{"compound": "Ca2 Mn1 O9 P2", "space_group": "C2/c", "method": "PBE+U", "formation energy from the elements [eV/atom]": -2.88}
{"compound": "LiF", "space_group": "I4/mmm", "method": "rev-vdW-DF2", "computed Eg [eV]": 6.76, "experimental value": "LiF (Fm-3m): optical gap 12.6 eV (lowest exciton)"}
{"compound": "Ag1 F5 Li4", "space_group": "C2/m", "system": "+1.5% biaxial strain in the (001) plane", "method": "PET-MAD-S 1.6+D3(BJ) (machine-learned potential)", "cell volume per atom [A^3/atom]": 9.6}
{"compound": "Ga2 In1 P3", "space_group": "Cm", "method": "DFT (LDA)", "cell volume per atom [A^3/atom]": 21.4}
{"compound": "MnFePdNi", "space_group": "P3m1", "method": "DFT-PBEsol", "ρλ figure of merit for basal-plane transport [10⁻¹⁶ Ω m²]": 4.881, "ρλ along the c-axis [10⁻¹⁶ Ω m²]": 10.60}
{"compound": "NiO", "system": "sheet, +0.8% uniaxial strain in its plane, at right angles to a shortest lattice vector", "method": "DFT-PBE", "net magnetization [Bohr magnetons per atom]": 0.59}
{"compound": "Hg1 Mn1 Si1", "space_group": "F4̄3m", "system": "on the lattice of AuMnSi", "method": "DFT-PBE", "remark": "without LO-TO splitting", "highest Γ-point phonon frequency [cm⁻¹]": 245}
{"compound": "ordered Cd₀.₅Zn₀.₅S₀.₅Se₀.₅", "space_group": "P3m1", "system": "-2.25% biaxial strain in the (0001) plane, other dimensions held", "method": "PET-OMat-S (machine-learned potential)", "lowest Γ-point phonon frequency excluding acoustic modes (imaginary reported as negative) [cm⁻¹]": 42.90}
{"compound": "ordered InP₀.₂As₀.₆Sb₀.₂", "space_group": "R3m", "method": "SevenNet-l3i5 (machine-learned potential)", "bulk modulus B [GPa]": 45}
{"compound": "I", "space_group": "Fmmm", "system": "at 2 GPa", "method": "vdW-DF-C09", "cell volume per atom [A^3/atom]": 35.1, "experimental value": "I (Cmce) at ambient pressure: volume 41.15 Å³/atom (100 K, diffraction)"}
{"compound": "ordered PbS₀.₂₅Se₀.₇₅", "space_group": "I4/mmm", "method": "PET-MAD-S 1.6 (machine-learned potential)", "formation energy from the elements [eV/atom]": -0.68}
{"compound": "Cu2ZnSnO4", "space_group": "P4mm", "system": "at 1.5 GPa", "method": "DFT-r2SCAN", "DOS within ~0.2 eV of EF [states/eV per atom]": 0.264}
{"compound": "Ge2 Hf1 O16 Si1 Sn4", "space_group": "Fmmm", "method": "DFT-r2SCAN", "effective mass of electrons [mₑ]": 0.27}
{"compound": "baddeleyite (ZrO₂)", "system": "+2% uniaxial strain along [010]", "method": "rigid-ion Morse (force field)", "cell volume per atom [A^3/atom]": 11.8, "experimental value": "unstrained ZrO2 (P21/c): volume 11.73 Å³/atom (298 K, diffraction)"}
{"compound": "S2 Se1 Zn3", "space_group": "P3m1", "system": "P3m1 order with 17% unlike pairs", "method": "DFT-PBEsol", "relative energy vs. the P3m1 ordering with 33% heteroatomic pairs [meV atom⁻¹]": -0.149}
{"compound": "Ge1 S1 Se1", "space_group": "C2", "method": "DFT (LDA)", "a-axis lattice constant [angstrom]": 7.723, "b-axis lattice constant [angstrom]": 9.476, "c lattice constant [angstrom]": 5.389, "volumetric mass density [g/cc]": 4.311, "avg. NN distance rNN [angstrom]": 2.272, "experimental value": "Ge1 S1 Se1 (α): density 4 g/cm³"}
{"compound": "Na1 O3 P1", "space_group": "R3̄c", "method": "DFT (LDA)", "remark": "doubtful", "volumetric mass density [g/cc]": 4.395, "avg. NN distance rNN [angstrom]": 1.794, "average distance from the P site to its 6 nearest neighbors [angstrom]": 1.708, "experimental value": "Na1 O3 P1 (phase not stated): density 2.476 g/cm³ (soluble form of metaphosphate)"}
{"compound": "InVCSn", "space_group": "P3m1", "method": "DFT-PBE", "net magnetization [Bohr magnetons per atom]": 0.17}
{"compound": "ZrSiN2", "space_group": "P4/mmm", "method": "MACE-MPA-0 (machine-learned potential)", "polycrystalline shear modulus in the Voigt-Reuss-Hill approximation [GPa]": 48.86, "polycrystalline Young's modulus (Hill) [GPa]": 137.2, "C11 [GPa]": 416.6, "C12 [GPa]": 146.9, "C13 [GPa]": 151.8, "C33 [GPa]": 405.4}
{"compound": "Ge1 O8 Si2 Zr1", "space_group": "P2/m", "method": "rigid-ion Morse (force field)", "cell volume per atom [A^3/atom]": 9.7}
{"compound": "ordered CdS₀.₅Se₀.₂₅Te₀.₂₅", "space_group": "Cm", "system": "-2% biaxial strain in the (001) plane", "method": "DFT-r2SCAN", "a-axis lattice constant [angstrom]": 15.64, "b-axis lattice constant [angstrom]": 4.249, "c lattice constant [angstrom]": 7.556, "volumetric mass density [g/cc]": 5.323, "avg. NN distance rNN [angstrom]": 2.592, "shortest Se–neighbor distance in the first coordination shell [angstrom]": 2.635}
{"compound": "ordered Ga₀.₂₅In₀.₂₅Al₀.₅N", "space_group": "P4/mmm", "method": "DFT-PBEsol", "formation energy from the elements [eV/atom]": -0.54}
{"compound": "MnHgS2", "space_group": "P3m1", "system": "on the lattice of CdHgS2", "method": "DFT-PBE", "remark": "doubtful", "DOS within ~0.2 eV of EF [states/eV per atom]": 0.018}
{"compound": "8H-SiC", "system": "+0.75% biaxial strain in the (0001) plane", "method": "GFN1-xTB (tight binding)", "effective mass of electrons [mₑ]": 0.55, "experimental value": "unstrained SiC (6H, P63mc): electron mass 0.61 m_e"}
{"compound": "ordered CsSnBr₁.₅I₁.₅", "space_group": "Pmmm", "system": "+0.75% biaxial strain in the (001) plane", "method": "DFT (LDA)", "cell volume per atom [A^3/atom]": 41.6}
{"compound": "ordered Sn₀.₅Si₀.₅O₂", "space_group": "Cmmm", "system": "-0.5% biaxial strain in the (001) plane", "method": "GW (G₀W₀@PBE)", "computed Eg [eV]": 4.29}
{"compound": "Hf1 Nb1 O8 V2", "space_group": "P2", "method": "DFT-PBEsol", "cell volume per atom [A^3/atom]": 12.1}
{"compound": "rock-salt ZnO", "system": "started as C2/c", "method": "MACE-MPA-0 (machine-learned potential)", "cell volume per atom [A^3/atom]": 10.2, "experimental value": "ZnO (P63mc): volume 11.90 Å³/atom (293 K, diffraction)"}
{"compound": "ordered Ba₀.₅Sr₀.₅HfO₃", "space_group": "P4/mmm", "system": "-1.5% biaxial strain in the (001) plane", "method": "PET-OMAD-S (machine-learned potential)", "cell volume per atom [A^3/atom]": 13.7}
{"compound": "Al1 K1 O2", "space_group": "Fd3̄m", "method": "DFT-PBEsol", "lowest Γ-point phonon frequency excluding acoustic modes (imaginary reported as negative) [cm⁻¹]": -178.0, "ε∞ (isotropic average)": 2.653, "n∞ (orientational average)": 1.629, "signed birefringence (nε − nω)": 0.000, "experimental value": "refractive index 1.603 (cubic, single crystal, at 589 nm)"}
{"compound": "Ag1 Li2", "space_group": "R3m", "method": "SCAN", "DOS within ~0.2 eV of EF [states/eV per atom]": 0.344, "avg. Fermi velocity vF [10⁵ m/s]": 9.421}
{"compound": "ordered Ge₀.₅Si₀.₅O₂", "space_group": "P3̄m1", "method": "HSE06@PBE", "computed direct gap Eg,dir [eV]": 5.569}